Computed values

crystal  symmetry  case  theory  remark  result  lab value
Ba3Sr3Bi2SbCl3  Cm  -  PET-MAD-S 1.6 (machine-learned potential)  -  polycrystalline transverse sound velocity 1.584 km s⁻¹; Debye temperature (elastic) 155.5 K  -
WMo8  I4/mmm  neutral O at an interstitial site (O_i), 27 atoms per supercell  HSE12s  -  density of electronic states g(E) within roughly 0.4 eV on either side of the Fermi level 0.489 states/eV per atom  -
Sr3Mg4Au4  Immm  neutral Mg on the Sr site (Mg_Sr) (14-fold site), 33-atom host supercell, chemical potentials taken from the elemental phases  PET-OMat-S (machine-learned potential)  -  ΔE_f 1.3 eV  -
K2RuF2Cl4  C2/m  neutral vacancy on the Ru sublattice (V_Ru), 36 atoms per supercell  DFT-r2SCAN  -  net magnetic moment of the simulation cell (spin only) 6 Bohr magnetons; highest spin magnetic moment among all atomic sites 1.616 Bohr magnetons  -
MgLa3Al(001) surface  Cmcm  slab thickness = 10.9 Å  DFT-r2SCAN  -  theoretical E_g 0.0 eV  -
Sc5Rh4Sn  P4/mmm  -  DFT-PBEsol  -  elastic stiffness constant C33 182.1 GPa; elastic stiffness constant C44 45.88 GPa; Poisson's ratio (Hill) 0.311; longitudinal acoustic velocity (polycrystalline average) 5.142 km s⁻¹; polycrystalline transverse sound velocity 2.693 km s⁻¹; Debye temperature (elastic) 346.1 K  -
Cu3As2O8  P-1  Si substitutional on As (Si_As), 1/4 substitution  WC  not the ground state; doubtful: the moment doesn't fit the electron count, so bands are partly filled on this k-mesh  net magnetic moment of the simulation cell (spin only) 1.869 Bohr magnetons; highest spin magnetic moment among all atomic sites 0.521 Bohr magnetons  -
Sr4Sb2O(100) surface  I4mm  slab thickness = 7.4 Å  DFT-PBEsol  -  vacuum work function 3.1 eV  -
Zr2Co2Al  Immm  (010) surface, 7.8 Å film  HISS  -  density of electronic states g(E) within roughly 0.2 eV on either side of the Fermi level 0.509 states/eV per atom  -
ordered PbSe0.8Te0.2(001) surface  I4/mmm  slab thickness = 15.4 Å  DFT (LDA)  -  ionization potential 4.7 eV  -
MgTl2SiTe4  I-42m  -  MVS  -  theoretical E_g 1.1 eV  -
Au3Cu(001) surface  Pmmn  slab thickness = 9.8 Å  DFT-r2SCAN  -  vacuum work function 5.0 eV  -
W2Mo3S2Se8  Cm  2D sheet, 2-layer slab  r2SCAN+D3(BJ)-ATM  -  average electron effective mass 0.49 m_0  -
KAuS3(001) surface  C2/c  slab thickness = 10.3 Å  DFT-HSE06  -  EA 2.5 eV  -
CaCo2B2N(100) surface  I4/mmm  slab thickness = 6.9 Å  DFT-PBEsol  -  magnetic moment per atom 0.1 Bohr magnetons per atom  -
Y3Sb2S  P-3m1  Pb substitutional on Sb (Pb_Sb), 1/8 substitution  DFT-r2SCAN  -  density of electronic states g(E) within roughly 0.4 eV on either side of the Fermi level 0.269 states/eV per atom  -
3R-AgInO2  -  Re substitutional on Ag (Re_Ag), 1/7 substitution  AM05  -  net magnetic moment of the simulation cell (spin only) 4.073 Bohr magnetons; highest spin magnetic moment among all atomic sites 3.267 Bohr magnetons  -
Ni2Ge  P63/mmc  Al substituting for Ni (14-fold site), 8.33% Al  MS0  -  density of electronic states g(E) within roughly 0.4 eV on either side of the Fermi level 0.449 states/eV per atom  -
Ta5WPt2  P-4m2  -  DFT-PBEsol  -  density of electronic states g(E) within roughly 0.4 eV on either side of the Fermi level 0.980 states/eV per atom; ΔE_mix vs. Pm-3n W3Pt and Pm-3n Ta3Pt -0.447 meV/atom  -
SrCaPb2Te4  P2/m  Al substituting for Pb (site 1 of 2), 1 in 8  DD-r2SCANH  doubtful: a hybrid seldom loses a moment, so this one has probably kept a false state from its start  theoretical widest band gap in the vicinity of the Fermi level 1.041 eV; theoretical HOMO-LUMO gap 0.000 eV; net magnetic moment of the simulation cell (spin only) 0.000 Bohr magnetons; highest spin magnetic moment among all atomic sites 0.000 Bohr magnetons  -
ThCd2  P6/mmm  (10-11) surface, 13.3 Å film  DFT-PBEsol  doubtful  density of electronic states g(E) within roughly 0.2 eV on either side of the Fermi level 0.862 states/eV per atom  -
Mg2CuAl(11-20) surface  P63/mmc  slab thickness = 10.9 Å  DFT-HSE06  -  theoretical E_g 0.0 eV  -
orthorhombic FeSi2  -  -  DFT-r2SCAN  -  unit cell dimension a 9.820 Å; b lattice parameter 7.703 Å; cell length c 7.754 Å  a = 9.863, b = 7.791, c = 7.833 Å (diffraction, on the paper's own axes)
ordered GaP0.6As0.4(100) surface  Imm2  slab thickness = 7.8 Å  DFT-HSE06  -  average nearest-neighbor distance ⟨d_NN⟩ 2.359 Å; z_max − z_min of the slab's atomic positions 6.529 Å; shortest interatomic contact 2.328 Å  -